Calculated properties

- FeNi5 (C2/m): r2SCAN meta-GGA volume per atom 10.7 Å³ per atom
- La2Ir4AuSn3 (P-4m2): r2SCAN meta-GGA volume per atom 21.6 Å³ per atom
- Mg<sub>3</sub>Ni<sub>4</sub>As<sub>4</sub> (Immm, No. 71): r2SCAN meta-GGA volume per atom 14.8 Å³ per atom
- K<sub>2</sub>ZnSiTe<sub>4</sub> (I-42m, No. 121): r2SCAN+rVV10 volume per atom 31.1 Å³ per atom
- Mg<sub>4</sub>In<sub>3</sub> (P6<sub>3</sub>/m, No. 176): r2SCAN meta-GGA volume per atom 23.0 Å³ per atom
- Cs2IBr8 (P-1): r2SCAN+rVV10 volume per atom 38.4 Å³ per atom
- Hf6GaBi2 (P-62m): r2SCAN meta-GGA volume per atom 21.9 Å³ per atom
- NaTl<sub>2</sub>AgI<sub>4</sub> (P2/m, No. 10): r2SCAN+rVV10 volume per atom 35.5 Å³ per atom
- Ba2AlOsO6 (Fm-3m): r2SCAN meta-GGA volume per atom 12.4 Å³ per atom
- La<sub>4</sub>Ti<sub>9</sub>Si<sub>4</sub>O<sub>30</sub> (C2/m, No. 12): r2SCAN+U volume per atom 11.8 Å³ per atom
- Sc<sub>5</sub>RhZn<sub>4</sub> (P4/mmm, No. 123): r2SCAN meta-GGA volume per atom 18.1 Å³ per atom
- CsK<sub>2</sub>HgF<sub>6</sub> (P2<sub>1</sub>/c, No. 14): r2SCAN meta-GGA volume per atom 20.3 Å³ per atom
- Sr<sub>2</sub>CdBiAs (Cmc2<sub>1</sub>, No. 36): r2SCAN+rVV10 volume per atom 31.2 Å³ per atom
- Au<sub>8</sub>Zn<sub>2</sub>Si (Immm, No. 71): r2SCAN meta-GGA volume per atom 17.1 Å³ per atom
- Ca<sub>2</sub>FeZnN (P4/mmm, No. 123): r2SCAN meta-GGA volume per atom 18.5 Å³ per atom
- BaCuAgGe<sub>2</sub> (I-4m2, No. 119): r2SCAN meta-GGA volume per atom 21.6 Å³ per atom
- SrCu<sub>4</sub>Ag<sub>8</sub> (I4/mmm, No. 139): r2SCAN meta-GGA volume per atom 17.0 Å³ per atom
- Tl<sub>2</sub>TbDySe<sub>4</sub> (P2/m, No. 10): r2SCAN+rVV10 volume per atom 28.5 Å³ per atom
- SrTl<sub>2</sub> (P6<sub>3</sub>/mmc, No. 194): r2SCAN meta-GGA volume per atom 31.5 Å³ per atom [observed: volume = 30.53 Å³/atom (diffraction)]
- C11H13NO (P21): r2SCAN+rVV10 volume per atom 8.5 Å³ per atom
- MgPd<sub>7</sub>Au<sub>4</sub> (P-1, No. 2): r2SCAN meta-GGA volume per atom 15.8 Å³ per atom
- LaY<sub>2</sub>S<sub>4</sub> (Cmcm, No. 63): r2SCAN meta-GGA volume per atom 24.1 Å³ per atom
- MnPd<sub>8</sub>Ge<sub>2</sub> (Cm, No. 8): r2SCAN meta-GGA volume per atom 15.3 Å³ per atom
- Ba2F11Mn2Y (P3_2): r2SCAN+U volume per atom 15.0 Å³ per atom